| Formula | Symmetry | System | lab value | Theory | Remark | Workfunction [eV] |
|---|---|---|---|---|---|---|
| NiSb$_2$(010) surface | Pnnm | 9.4 Å slab | - | DFT (PBEsol) | - | 4.6 |
| TiS | - | film, in (10-10) orientation,, ~8 Å thick, outermost S replaced by Te | - | DFT (PBE) | - | 4.0 |
| β-MoTe$_2$ | - | freestanding sheet, number of layers: 2 | MoTe2 (1T' (monoclinic), P21/m): work function = 4.5 eV (film, UPS) | DFT-LDA | - | 4.7 |
| MnP-type PdSi | Pnma | (100) surface, 8.4 Å film | - | PW91 | - | 4.8 |
| ordered Hf$_{0.5}$Ti$_{0.5}$Si$_2$(110) surface | F222 | 8.5 Å slab | - | DFT (PBEsol) | - | 3.9 |
| Ru$_2$N(11-20) surface | R-3m | 6.9 Å slab | - | r2SCAN meta-GGA | - | 5.6 |
| BaHfO$_2$(11-20) surface | R3m | 7.3 Å slab | - | DFT-LDA | - | 1.4 |
| marcasite FeTe$_2$(010) surface | Pnnm | 15.4 Å slab | - | DFT (PBEsol) | doubtful | 4.8 |
| PdNb2S6 | C2/m | sheet, 2 layers | - | DFT-LDA | - | 6.0 |
| SnGeSb$_4$Se$_8$ | - | Si on the Sb site (site 3 of 4) in a sheet, Si doping level: 12.5% | - | DFT (PBEsol) | doubtful | 5.2 |
| SrSnP(100) surface | P4/nmm | 6.5 Å slab | - | DFT (PBEsol) | - | 3.3 |
| PtPdGe$_2$(100) surface | Pmn2$_1$ | 5.5 Å slab | - | DFT (PBEsol) | - | 4.6 |
| YCu | - | film, in (110) orientation,, ~7 Å thick, outermost Y replaced by Gd | - | DFT (PBE) | - | 3.1 |
| LaY(11-20) surface | R3m | 7.4 Å slab | - | rev-vdW-DF2 | - | 3.0 |
| pyrite-type PdSe$_2$(110) surface | - | 4.4 Å slab | PdSe2 (puckered pentagonal layered, Pbca): work function = 4.88 eV (film, 20 layers, Kelvin probe force microscopy) | DFT-LDA | - | 5.2 |
| ZrTaS2Se2 | Pm | sheet, 2 layers | - | r2SCAN+D3(BJ) | doubtful | 5.2 |
| PdSb$_2$(001) surface | Pa-3 | 9.7 Å slab | - | DFT (PBEsol) | - | 4.3 |
| ordered In$_{0.5}$Al$_{0.5}$As(10-10) surface | P-3m1 | 6.7 Å slab | - | PBEsol+D3(BJ) | - | 5.1 |
| MoRu(11-20) surface | P-6m2 | 9.6 Å slab | - | revPBE | - | 4.2 |
| Ni | Fm-3m | (110) surface, 18.4 Å film | work function = 5.04 eV (fcc, single crystal, (110) face, photoemission) | RPBE | - | 3.8 |
| HfZrCN(11-20) surface | R3m | 6.5 Å slab | - | DFT (PBE) | - | 3.3 |
| NbMo | Cmmm | (010) surface, 9.1 Å film | - | DFT (PBE) | - | 4.5 |
| FeCoB$_2$(010) surface | Pmc2$_1$ | 7.9 Å slab | - | DFT (PBE) | - | 4.6 |
| MoReS3Se | Pm | sheet, 3 layers | - | r2SCAN+rVV10 | doubtful | 4.3 |
| ordered NiGe$_{0.5}$Si$_{0.5}$(110) surface | Pmm2 | 9.1 Å slab | - | r2SCAN meta-GGA | - | 4.7 |
| TaSi$_3$C$_2$Ge$_2$(11-20) surface | P3m1 | 8.4 Å slab | - | r2SCAN meta-GGA | - | 4.7 |
| BaCu$_2$As$_2$(101) surface | I4/mmm | 3.9 Å slab | - | DFT (PBEsol) | - | 4.4 |
| C | - | substitutional F atom in a sheet, sublattice concentration 1/32 | - | DFT (PBEsol) | - | 4.9 |
| bcc Fe | Im-3m | (110) surface, 10.0 Å film | work function = 5.05 eV (bcc, single crystal, (110) face) | PW91 | - | 4.8 |
| Pd$_3$PtTe$_4$ | - | film, in (10-10) orientation,, ~7 Å thick, outermost Te replaced by S | - | DFT-LDA | - | 5.7 |
| WMo$_2$C$_3$(010) surface | Cm | 5.8 Å slab | - | r2SCAN meta-GGA | - | 4.4 |
| Au$_3$Cd(111) surface | Pm-3m | 7.3 Å slab | - | PW91 | - | 4.8 |